DFT results

Within PBEsol+D3(BJ), MgO (magnesium monoxide) (uniaxially strained by +1.5% along [111]) is found to have a mean electron effective mass of 0.34 m_e. Fe2Co4ZnSi (space group R-3m, #166) was studied in PBE, where its largest spin moment on one atom equals 2.865 μB. Within CHGNet 0.3.0 (machine-learned potential), a 2D form of ordered InSe0.5S0.5 (strained +1.5% along both in-plane axes) is found to have an energy relative to the unstrained cell of 1.512 meV/atom and a mean in-plane stress, positive in tension of 0.440 N/m. WSSe (space group P-6m2, #187) was studied in PBE+D3(BJ) (remark: doubtful), where its density equals 8.781 g/cm³. Within CHGNet 0.3.0+D3(BJ) (machine-learned potential), Se (elemental selenium) (space group P3121, #152) is found to have a volume of 26.8 Å³/atom. When it is measured, the volume is 27.26 Å³/atom (diffraction). Within LDA, ordered CoGe0.5Si0.5 (space group P4/mmm, #123) (pressurized to 8 GPa) is found to have a density of states within about 0.2 eV of the Fermi level of 0.700 states/eV per atom, a mean Fermi velocity of 3.007 10⁵ m/s, a spin polarisation near the Fermi level of 1.95 % and a largest spin moment on one atom of 0.344 μB. MnP-type iron monoarsenide (space group Pnma, #62) (pressurized to 20 GPa) was studied in r2SCAN, where its largest spin moment on one atom equals 1.403 μB. Measurements on FeAs (MnP type, Pnma) at ambient pressure find an ordered moment of 0.5 μB (for Fe, double-helical magnetic order). InGaAlP3 (space group P3m1) (+2% biaxial strain in the (0001) plane) was studied in PBEsol (remark: doubtful), where its mean electronic relative permittivity equals 10.40. Within PBEsol, HfZr2O6 (space group Immm, #71) (remark: doubtful) is found to have a hole mass (harmonic mean over directions) of 0.702 m_e. IrPt (space group Cmmm, #65) was studied in SevenNet-l3i5 (machine-learned potential), where its formation energy equals 0.18 eV/atom. Within GLLB-SC, ordered Ge0.1875Si0.8125 (space group Cm, #8) ((001)-plane biaxial strain: +0.8%) is found to have a mean electron effective mass of 0.28 m_e. HfTi2Si3 (space group Cmmm, #65) (pressurized to 12 GPa) was studied in PBE (remark: doubtful), where its density of states within about 0.2 eV of the Fermi level equals 0.455 states/eV per atom. RhAgCd2 (space group Fm-3m) (on the lattice of AuAgCd2) was studied in PBE (remark: without LO-TO splitting), where its highest zone-center phonon frequency equals 125 cm-1. Within PBE, alpha-hafnium metal is found to have a lowest optical phonon at the zone centre (negative if imaginary) of 81.74 cm⁻¹. Within LDA, InAl2 (space group Immm, #71) (remark: doubtful: the k-mesh, or the interpolation on it, may be too coarse) is found to have a density of states within about 0.2 eV of the Fermi level of 0.458 states/eV per atom and a mean Fermi velocity of 12.64 10⁵ m/s. Lu4AsPSe3 (space group P-6m2, #187) (fixed Y4AsPSe3 cell) was studied in HSEsol, where its computed band gap equals 0.00 eV. Within PBE, ordered Si0.5Ge0.5 (space group P21/m, #11) ((001)-plane biaxial strain: +2%) is found to have an energy relative to the unstrained cell of 9.198 meV/atom and a mean in-plane stress, positive in tension of 3.291 GPa. Within PET-OMat-S (machine-learned potential), InAl2NP2 (space group I-4m2, #119) (remark: without LO-TO splitting) is found to have a highest zone-center phonon frequency of 472 cm-1. Within PBEsol, MnFeNi2P2 (space group Pmn21, #31) (remark: doubtful: it includes the strain energy of another functional's geometry) is found to have a formation energy of -0.58 eV/atom. Within PBEsol, B2 MnRh (biaxially strained by +2% in the (001) plane, cell otherwise fixed) is found to have a density of states within about 0.2 eV of the Fermi level of 0.831 states/eV per atom, a spin polarisation near the Fermi level of 79.13 %, a largest spin moment on one atom of 3.453 μB, an energy relative to the unstrained cell of 13.82 meV/atom and a mean in-plane stress, positive in tension of 8.070 GPa. As measured, unstrained MnRh (tetragonal CuAu (L1_0) type, P4/mmm) has an ordered moment of 2.3 μB (for Mn, 77 K, neutron diffraction). Within PET-MAD-S 1.6 (machine-learned potential), Ta5NbC3 (space group Cm, #8) ((100)-plane biaxial strain: -1%) is found to have a volume of 13.7 Å³/atom. Within r2SCAN, ordered ZnSe0.2Te0.8 (space group Imm2, #44) is found to have a volume of 27.3 Å³/atom. MnCoPt2O6 (space group Cmmm, #65) was studied in PBE+U, where its largest spin moment on one atom equals 4.620 μB. Within PBEsol, a 2D form of GeO (germanous oxide) is found to have a mean distance to the nearest neighbour of 2.071 Å, a height between the outermost atoms of 2.113 Å, a lattice constant a of 3.564 Å and a mean distance from the Ge site to its 4 nearest neighbours of 2.071 Å. Within PBEsol, NaSnP (space group P63mc, #186) is found to have a volume of 25.1 Å³/atom. HfTiNbN3 (space group P3m1, #156) was studied in PBEsol, where its density of states within about 0.4 eV of the Fermi level equals 0.399 states/eV per atom. Within PBEsol, a sheet of TiOCl is found to have a density of states within about 0.2 eV of the Fermi level of 0.467 states/eV per atom. orthorhombic calcium dibromide ((100)-plane biaxial strain: -1.2%) was studied in B3LYP, where its computed band gap equals 6.24 eV. Within PBEsol+D3, CuAu-ordered Ga0.5Al0.5N (space group P-4m2, #115) ((110)-plane biaxial strain: -1.5%) is found to have a computed band gap of 2.85 eV. Sr3As4 (space group Fdd2, #43) (fixed Sr3P4 cell) was studied in HSE06@PBE, where its computed band gap equals 1.02 eV. CoAgCu (space group P3m1, #156) was studied in PW91 (remark: not the ground state), where its density of states within about 0.2 eV of the Fermi level equals 0.858 states/eV per atom, its mean Fermi velocity equals 3.712 10⁵ m/s, its spin polarisation near the Fermi level equals -63.04 % and its largest spin moment on one atom equals 1.595 μB. Within LDA, Ru2PS2Br (space group P21, #4) ((001)-plane biaxial strain: +2.25%) is found to have a mean in-plane stress, positive in tension of 7.946 GPa.